Simulation summary

- MgCd2Zn4S7 in Cm, As atom occupying a S lattice site (As_S) (site 6 of 7), 1-in-14 replacement: r2SCAN lattice constant a 28.45 Å, lattice constant b 3.869 Å, lattice constant c 5.635 Å, mean distance from the doped site to its 4 nearest neighbours 2.544 Å, change in volume per atom 0.899 %
- LaLuO3 in P3m1, (11-20) slab, 3.7-Å-thick slab: AM05 theoretical band gap 3.35 eV [experiment: LaLuO3 (Pnma): optical gap = 5.6 eV (at an unstated temperature, on a single crystal)]
- AuSnSb in P213, (001) slab, 6.6-Å-thick slab: PBEsol (remark: doubtful: the cells may differ in a second way, such as a distortion that only some of them made, so their differences needn't come from the stated change) surface energy 0.60 J/m²
- ordered Si0.5Ge0.5 in Pnnm: HSE06 theoretical smallest direct gap 1.287 eV
- InAu2Sb in P4/mmm, (110) surface, 11.2 Å film: rev-vdW-DF2 (remark: doubtful) work function 4.68 eV
- CrFe2Pt9 in P4/mmm, neutral Fe monovacancy (V_Fe), 48 atoms per supercell, pure elements as reference: PBEsol (remark: not the ground state) formation energy 1.04 eV
- Mo4CrW3Mn4Al4 in P-43m: r2SCAN (remark: not the ground state; doubtful) energy of mixing from MoCrMnAl and MoWMnAl in the F-43m structure 6.003 meV/atom, Poisson's ratio (Hill average) 0.307, longitudinal speed of sound in a polycrystal 5.308 km/s, transverse speed of sound in a polycrystal 2.799 km/s, elastic Debye temperature 378.5 K
- GaAl6P4As3 in R3m, neutral H interstitial, 42-atom cell: PBEsol (remark: doubtful) theoretical widest gap near the Fermi level 0.800 eV